Calculations on monoclinic Mg2Hg4Se5S in Cm with GW (G0W0 from r²SCAN) yield a calculated band gap of 1.12 eV.

Calculations on trigonal CoCu2In2 in P3m1 with PET-OMat-S (machine-learned potential) yield an energy of formation of 0.10 eV per atom.

With r²SCAN+rVV10, we obtain for tetragonal SrPtAl2Si in I4mm (remark: doubtful: it includes the strain energy of another functional's geometry) an energy of formation of -0.84 eV per atom.

With rMS-RPBEl, we obtain for tetragonal Ru2CuAl3 in P4/mmm a density of states within about 0.2 eV of the Fermi level of 0.330 states/eV per atom.

Calculations on tetragonal La2GeMoO8 in I-4 (biaxial ε∥ = +0.8%, (001) plane) with PBEsol yield a lowest optical phonon at the zone centre (negative if imaginary) of 73.51 cm⁻¹, a mean electronic relative permittivity of 4.744, a long-wavelength refractive index (mean over directions) of 2.178 and a birefringence (extraordinary less ordinary index) of -0.055.

Calculations on orthorhombic TiRh5 in Cmmm (+2% axial strain in the [001] direction) with PET-MAD-S 1.6 (machine-learned potential) yield a volume of 14.1 Å³ per atom.

With r²SCAN+D3(BJ)-ATM, we obtain for 10H-zinc sulphide in P63mc a calculated smallest direct gap of 2.768 eV. Experiment gives ZnS (sphalerite, F-43m) a band gap of 3.6 eV.

Calculations on trigonal HfZr4Se10 in P-3m1 (+2% axial strain in the [11-20] direction) with LDA yield a calculated smallest direct gap of 0.810 eV.

Calculations on CaRhP in P63/mmc with MS-B86bl yield a density of states within about 0.2 eV of the Fermi level of 0.659 states/eV per atom.

Calculations on tetragonal BaPbO3 in I4/mcm (+2% biaxial strain in the (100) plane) with r2SCAN (remark: without LO-TO splitting) yield a top optical phonon of 589 cm⁻¹.

Calculations on aluminum arsenide (AlAs) (sheared by +1.5% between the [001] and [110] axes) with GFN1-xTB (tight binding) yield an energy relative to the unstrained cell of 0.568 meV/atom and a shear stress of 0.571 GPa.

Calculations on hexagonal Zr3In in P63/mmc with HSE03 yield a volume of 22.4 Å³ per atom. Experiment gives Zr3In (Pm-3m) a volume of 22.18 Å³/atom (diffraction).

Calculations on hexagonal ZrNi2Sn in P63/mmc with SCAN yield a volume of 15.7 Å³ per atom. When ZrNi2Sn (Fm-3m) is measured, the volume is 15.38 Å³/atom (diffraction).

Calculations on ScTa2Zn6 in P6/mmm with PET-OMat-S (machine-learned potential) yield a lowest optical phonon at the zone centre (negative if imaginary) of 79.82 cm⁻¹.

Calculations on cubic NaSrBi in F-43m with PET-MAD-S 1.6 (machine-learned potential) yield a shear modulus (Hill average) of 13.15 GPa, a Young's modulus (Hill average) of 32.78 GPa, an elastic constant C11 of 42.37 GPa, an elastic constant C12 of 11.07 GPa, an elastic constant C44 of 11.71 GPa and a Poisson's ratio (Hill average) of 0.246.

Calculations on monoclinic Sr2CdC3N6 in C2/m with r2SCAN yield a hole mass (harmonic mean over directions) of 1.306 m_e, a shear modulus (Hill average) of 15.30 GPa, a Young's modulus (Hill average) of 42.85 GPa, a highest zone-centre vibration of the computed cell of 2079 cm⁻¹, an energy of mixing from CdCN2 and SrCN2 in the R-3m structure of 10.97 meV/atom and a Poisson's ratio (Hill average) of 0.401.

Calculations on tetragonal Pb3Sn2SeTe4 in I4mm (under an applied pressure of 3 GPa) with r2SCAN (remark: without LO-TO splitting) yield a top optical phonon of 130 cm⁻¹.

With AM05, we obtain for monoclinic La2NiPtZn in Cm (remark: doubtful: it includes the strain energy of another functional's geometry) an energy of mixing from La2Ni2Zn and La2Pt2Zn in the Immm structure of -6.279 meV/atom.

Calculations on monoclinic tin(IV) chloride (SnCl4) in C2/c (under an applied pressure of 3 GPa) with rev-vdW-DF2 yield a lowest optical phonon at the zone centre (negative if imaginary) of 51.92 cm⁻¹.

With PBEsol, we obtain for cubic AcSCl in F-43m a volume of 28.1 Å³ per atom.

Calculations on monoclinic CdSbP in C2 with r2SCAN yield an energy of formation of -0.07 eV per atom.

Calculations on orthorhombic RbNiH in Cmcm with PBEsol (remark: without LO-TO splitting) yield a top optical phonon of 1505 cm⁻¹.

With r2SCAN, we obtain for SrIrCuZn in R3m a calculated band gap of 0.00 eV.

Calculations on rhombohedral thallium arsenic selenide (Tl3AsSe3) in R3m (under an applied pressure of 1 GPa) with HSE03 yield a lowest optical phonon at the zone centre (negative if imaginary) of 16.82 cm⁻¹.

With HSE06, we obtain for AgAlS2 in R-3m (remark: doubtful: it includes the strain energy of another functional's geometry) an energy of formation of -0.83 eV per atom.

Calculations on TeBr3 in Cm (at 1.5 GPa) with r²SCAN+D3(BJ) yield a lowest optical phonon at the zone centre (negative if imaginary) of 38.48 cm⁻¹.

Calculations on orthorhombic Zr3MoIr2 in Cmmm with mBEEF yield a calculated band gap of 0.00 eV.

With PET-OMat-S (machine-learned potential), we obtain for tetragonal Mg2Sc2Cd3Zn in P-4m2 an energy of formation of -0.26 eV per atom.

With HSE06, we obtain for Sc2In2AlN5 in R3m (on the lattice of Sc2Ga2AlN5) a calculated band gap of 3.05 eV.

With PBEsol, we obtain for orthorhombic CsAlSeS in Ama2 (+0.5% axial strain in the [001] direction) a lowest optical phonon at the zone centre (negative if imaginary) of 28.19 cm⁻¹, a mean electronic relative permittivity of 3.533 and a long-wavelength refractive index (mean over directions) of 1.880.

With PBEsol, we obtain for tetragonal VCrNi8 in P4/m a density of states within about 0.2 eV of the Fermi level of 1.307 states/eV per atom.

With optB88-vdW, we obtain for monoclinic Ca4H6BrCl in C2/m (remark: doubtful: it includes the strain energy of another functional's geometry) an energy of formation of -1.17 eV per atom.